Simulation summary

compound & symmetry & case & method & remark & result & expt. \\
\hline
BaLaTi2O6 & P4/mmm & Sr substituting for Ba, 1 in 4 & r2SCAN & - & D(E) averaged from about 0.4 eV below to about 0.4 eV above E$_{F}$ 0.276 states/eV per atom & - \\
chalcopyrite CdGeP$_{2}$ & - & substitutional Si impurity at the P site, with 25% silicon & r2SCAN & - & c-axis length 10.91 Å; average distance from the dopant site to its 4 nearest neighbors 2.481 Å; relative change in mean atomic volume 1.585 % & - \\
Ge$_{2}$Si$_{2}$C & No. 44 & - & PBEsol & - & K$_{0}$ 106 GPa & - \\
TaWCr$_{2}$ & No. 123 & - & r2SCAN & - & a 4.305 Å; c-axis length 3.044 Å & - \\
MgCdZn3Te5 & Cm & (010) surface, 6.6 Å film & r2SCAN & - & IP 5.6 eV & - \\
V$_{2}$MoS$_{6}$ & No. 12 & atomically thin sheet, 2-layer slab & r²SCAN+D3(BJ) & doubtful & D(E) averaged from about 0.2 eV below to about 0.2 eV above E$_{F}$ 0.351 states/eV per atom & - \\
Ca2Al2O5 & Ima2 & Ag substituting for Al (6-fold site), 12.5% Ag & HSE06 & - & a 14.49 Å; lattice parameter b 5.481 Å; c-axis length 5.272 Å; average distance from the dopant site to its 6 nearest neighbors 2.171 Å; relative change in mean atomic volume 3.099 % & - \\
half-Heusler MgNiSb & - & substitutional Cd impurity at the Mg site, with 6.25% cadmium & r²SCAN+SOC & - & D(E) averaged from about 0.4 eV below to about 0.4 eV above E$_{F}$ 0.474 states/eV per atom & - \\
Cs$_{2}$ZnSi (010) & No. 63 & 11.6 Å thick & PBEsol & - & work function 2.0 eV & - \\
RhCu$_{2}$In & No. 123 & - & HSE06 & - & D(E) averaged from about 0.4 eV below to about 0.4 eV above E$_{F}$ 0.197 states/eV per atom & - \\
2H-VSe2 & P63/mmc & sheet, 3 layers & LDA & doubtful & work function 5.8 eV & VSe2 (P-3m1): work function 5 eV (film, 1 layer, 300 K, synchrotron photoemission) \\
Zr$_{2}$Pd$_{2}$Ag$_{2}$InAl & No. 115 & neutral In on the Pd site, periodic cell with 32 atoms & SCAN+rVV10 & - & D(E) averaged from about 0.4 eV below to about 0.4 eV above E$_{F}$ 0.319 states/eV per atom & - \\